As measured, ZnP2 (P43212) has a volume of 19.99 Å³/atom (diffraction). When tetragonal zinc diphosphide is calculated with r2SCAN, the mean atomic volume is 19.7 A^3/atom.
We ran HISS on SnCGeSi5 [Pmm2] and found that its mean atomic volume is 18.8 A^3/atom.
We ran SOGGA11 on HfTi3Rh4As4 [P-43m] and found that its direction-averaged hole mass m_h (harmonic mean) is 0.489 m0, its modulus of rigidity (Hill average) is 61.01 GPa, its E_VRH is 162.1 GPa, its highest Γ-point phonon frequency of the simulation cell is 278.6 cm^-1, its ΔH_mix relative to TiRhAs (F-43m) and HfRhAs (F-43m) is 6.651 meV per atom and its Poisson's ratio (Voigt–Reuss–Hill average) is 0.329.
When Mo2SnPb3 [Fmm2] is calculated with PBEsol, the speed of sound (longitudinal, polycrystalline) is 4.154 km/s, the polycrystalline transverse sound velocity is 2.413 km/s and the Debye temperature derived from elastic moduli is 285.7 K.
When Ca2MgS3 [P-3m1] is calculated with PBEsol, the mean atomic volume is 20.6 A^3/atom.
We ran PET-OMAD-S (machine-learned potential) on BaCaZn [I4mm] and found that its compression modulus is 19 GPa.
When ZnGaAlS3O [P1] is calculated with PBEsol, the mean atomic volume is 18.4 A^3/atom.
We ran r2SCAN on MgCd2S3 [P-3m1] (+4.5% biaxial strain in the (0001) plane) (remark: without LO-TO splitting) and found that its highest phonon wavenumber at q = 0 (without LO–TO splitting) is 294 cm^-1.
In experiments on Cu2CdSnSe4 (I-42m), the band gap is 0.89 eV (tetragonal). When stannite copper cadmium tin selenide is calculated with HISS, the calculated energy band gap is 1.20 eV.
When Ruddlesden-Popper Ba2ZrO4 (-4.5% biaxial strain in (001), no Poisson relaxation) is calculated with GW (G0W0@r2SCAN), the calculated energy band gap is 4.70 eV.
When CaSc2Cu3 [P4/mmm] is calculated with PBEsol, the calculated energy band gap is 0.00 eV.
We ran r2SCAN+D3(BJ) on Rb2NbSeCl5 [I4mm] (under 2 GPa) and found that its static dielectric constant is 7.1.
We ran PBE0 on Be2CdSSe2 [Cmc21] and found that its Debye temperature derived from elastic moduli is 362.6 K.
When MnGa [P213] (under 5 GPa) is calculated with HSE06 (remark: without LO-TO splitting), the highest phonon wavenumber at q = 0 (without LO–TO splitting) is 233 cm^-1.
We ran HSE06 on Be4Te3Se [Amm2] (+1% equibiaxial strain in (010)) and found that its mean atomic volume is 22.3 A^3/atom.
We ran SOGGA on TaWAu8 [Cmmm] and found that its ΔH_f is 0.02 eV atom⁻¹.
We ran HSE06 on Ti8Hg [I4/mmm] and found that its DOS near E_F (about ±0.2 eV) is 0.612 states/eV per atom.
When Ag2Ga2TeS3 [C2] is calculated with B1WC (remark: doubtful: it includes the strain energy of another functional's geometry), the ΔH_mix relative to AgGaS2 (I-42d) and AgGaTe2 (I-42d) is 25.68 meV per atom.
We ran r2SCAN+D3(BJ) on BaO4 [P2/m] (at the lattice parameters of CaO4) (remark: without LO-TO splitting) and found that its highest phonon wavenumber at q = 0 (without LO–TO splitting) is 1437 cm^-1.
We ran evGW@r2SCAN on Li2SrSiO4 [I-42m] and found that its calculated minimum vertical band gap is 8.965 eV.
In the lab, TiAu (Pmma) shows an ordered moment of 0.15 μB (for Ti, at 2 K, by neutron diffraction, on a polycrystal). When B19 TiAu [Pmma] (+1.5% biaxial strain in the (001) plane) is calculated with HSE06, the spin polarization near the Fermi level is -20.54 %, the maximum site-projected spin moment is 1.123 μB, the strain energy is 5.212 meV per atom and the average of the two in-plane principal stresses (tension taken as positive) is 2.996 GPa.
Experiment gives Ca2CuO3 (Immm) a volume of 12.56 Å³/atom (diffraction). When dicalcium cuprate [Immm] is calculated with r2SCAN, the mean atomic volume is 12.5 A^3/atom.
We ran r2SCAN on nickel mononitride [F-43m] (at the lattice parameters of MnN) and found that its mean nearest-neighbour distance is 1.832 angstrom and its mean distance d_avg of the 4 nearest atoms from the Ni site is 1.832 angstrom.
When HfSi5C4Ge2 [P3m1] is calculated with HSE06, the DOS near E_F (about ±0.4 eV) is 0.179 states/eV per atom.
When VZn3 [Cmcm] is calculated with SevenNet-0 (machine-learned potential), the ΔH_f is -0.01 eV atom⁻¹.
We ran r2SCAN on CsZnBiBr6 [P312] (at the lattice parameters of CsCdBiBr6) (remark: without LO-TO splitting) and found that its highest phonon wavenumber at q = 0 (without LO–TO splitting) is 163 cm^-1.
In experiments on ZnS (F-43m), the highest zone-centre phonon is 277.5 cm⁻¹ (16 K, Raman scattering). We ran r2SCAN on ZnS [P3m1] (remark: without LO-TO splitting) and found that its highest phonon wavenumber at q = 0 (without LO–TO splitting) is 342 cm^-1.
We ran r2SCAN+rVV10 on GaScIn2N4 [Cm] and found that its mean atomic volume is 11.5 A^3/atom.
We ran HISS on K6B2AsP3 [P1] and found that its calculated energy band gap is 2.54 eV.
When YScAsTe [R3m] is calculated with LAK, the mean atomic volume is 25.9 A^3/atom.
We ran PBEsol+SOC on Ir2Au [Fd-3m] and found that its DOS near E_F (about ±0.2 eV) is 1.516 states/eV per atom and its maximum site-projected spin moment is 0.005 μB.
We ran rMS-RPBEl on Sn2GeSi [Pmm2] (uniaxial strain ε = -1.5% along [010]) and found that its mean atomic volume is 28.0 A^3/atom.